Computed values

* WMoAl10 (space group P312), at 4 GPa: RPBE+SOC density of states N(E) averaged over approximately E_F ± 0.4 eV 0.192 states/eV per atom
* TaTe2 (space group Pnma): LDA density of states N(E) averaged over approximately E_F ± 0.4 eV 0.542 states/eV per atom
* Au₅Ag₆Sb₃ (space group P3m1): PBE+D3(BJ) (remark: doubtful) density of states N(E) averaged over approximately E_F ± 0.4 eV 0.331 states/eV per atom
* tungsten triselenide (WSe₃) (space group P6/mmm): LAK density of states N(E) averaged over approximately E_F ± 0.4 eV 0.665 states/eV per atom
* Ta5Nb3C8 (space group R-3m): rev-vdW-DF2 density of states N(E) averaged over approximately E_F ± 0.4 eV 0.329 states/eV per atom
* InMn₂AlSn₂ (space group P4mm), ferromagnetic configuration: LDA density of states N(E) averaged over approximately E_F ± 0.4 eV 0.580 states/eV per atom, spin polarisation near the Fermi level -16.69 %, largest single-site spin moment (m_max) 2.910 Bohr magnetons
* TaSiC2 (space group P3m1): r²SCAN+SOC (remark: doubtful) density of states N(E) averaged over approximately E_F ± 0.4 eV 0.171 states/eV per atom
* TiV3O8 (space group Cm): PBEsol density of states N(E) averaged over approximately E_F ± 0.4 eV 0.425 states/eV per atom, spin polarisation near the Fermi level 84.63 %, largest single-site spin moment (m_max) 1.066 Bohr magnetons
* NbW2ReS8 (space group Pmm2), -0.8% biaxial strain in the (010) plane: rev-vdW-DF2 density of states N(E) averaged over approximately E_F ± 0.4 eV 0.379 states/eV per atom, strain-induced change in total energy 1.998 meV per atom, mean in-plane stress σ_∥ (positive = tensile) -1.827 GPa
* W₃Mo (space group P-1): PBE density of states N(E) averaged over approximately E_F ± 0.4 eV 0.519 states/eV per atom
* W₂TiVO₈ (space group Immm), (001) in-plane biaxial strain of -2.4%: r2SCAN (remark: not the ground state) density of states N(E) averaged over approximately E_F ± 0.4 eV 0.283 states/eV per atom, spin polarisation near the Fermi level 40.27 %, largest single-site spin moment (m_max) 1.433 Bohr magnetons
* high-temperature trivanadium pentoxide: PBEsol density of states N(E) averaged over approximately E_F ± 0.4 eV 0.639 states/eV per atom, spin polarisation near the Fermi level 79.77 %, largest single-site spin moment (m_max) 1.667 Bohr magnetons; vs lab value: V3O5 (P2/c): ordered moment 1.28 μB (for V, 1.5 K, neutron powder diffraction)
* PdNi₂GeSi₂ (space group P4mm), at a pressure of 4 GPa: r²SCAN+SOC density of states N(E) averaged over approximately E_F ± 0.4 eV 0.269 states/eV per atom
* ZrCo₆Ge₆ (space group P6/mmm), under +2.25% shear between [0001] and [1-100]: PBE density of states N(E) averaged over approximately E_F ± 0.4 eV 0.770 states/eV per atom, strain-induced change in total energy 1.837 meV per atom, τ_shear 1.957 GPa
* TaNb₂WO₈ (space group P-1), ε = -3% along [010], all other strain components zero: r2SCAN density of states N(E) averaged over approximately E_F ± 0.4 eV 0.386 states/eV per atom, applied uniaxial stress (σ > 0 for tension) -13.93 GPa
* ReSSe (space group P3m1): optB88-vdW density of states N(E) averaged over approximately E_F ± 0.4 eV 0.728 states/eV per atom
* Zr₃Ti₄N₇ (space group R3m), ε = +3% along [0001], all other strain components zero: PBE density of states N(E) averaged over approximately E_F ± 0.4 eV 0.413 states/eV per atom, strain-induced change in total energy 12.64 meV per atom, applied uniaxial stress (σ > 0 for tension) 12.56 GPa
* HfTa₂Nb₂N₅ (space group I4/mmm), 0% unlike-species pairs, I4mm ordering: PBEsol density of states N(E) averaged over approximately E_F ± 0.4 eV 0.356 states/eV per atom
* TaNbW₂S₄Se₄ (space group P-6m2), (0001) in-plane biaxial strain of -1.6%: optB88-vdW density of states N(E) averaged over approximately E_F ± 0.4 eV 0.402 states/eV per atom
* iron(II) sulfate (FeSO₄) (space group Cmcm), at the lattice parameters of FeSeO₄: PBEsol (remark: doubtful) density of states N(E) averaged over approximately E_F ± 0.4 eV 0.446 states/eV per atom, spin polarisation near the Fermi level -28.24 %
* HfTi₂V₃N₆ (space group C2/m), uniaxially strained by -2% along [001]: PBEsol density of states N(E) averaged over approximately E_F ± 0.4 eV 0.546 states/eV per atom, strain-induced change in total energy 7.122 meV per atom, applied uniaxial stress (σ > 0 for tension) -12.56 GPa
* ferberite (FeWO4) (space group P2/c): PBE density of states N(E) averaged over approximately E_F ± 0.4 eV 0.454 states/eV per atom, spin polarisation near the Fermi level -99.86 %, largest single-site spin moment (m_max) 3.571 Bohr magnetons; vs lab value: ordered moment 4.75 μB (for Fe, 30 K, neutron powder diffraction)
* HfMo2N3 (space group P-6m2): PBE density of states N(E) averaged over approximately E_F ± 0.4 eV 0.414 states/eV per atom
* V₄GaTe₈ (space group F-43m): LDA density of states N(E) averaged over approximately E_F ± 0.4 eV 0.750 states/eV per atom, spin polarisation near the Fermi level 19.69 %, largest single-site spin moment (m_max) 1.469 Bohr magnetons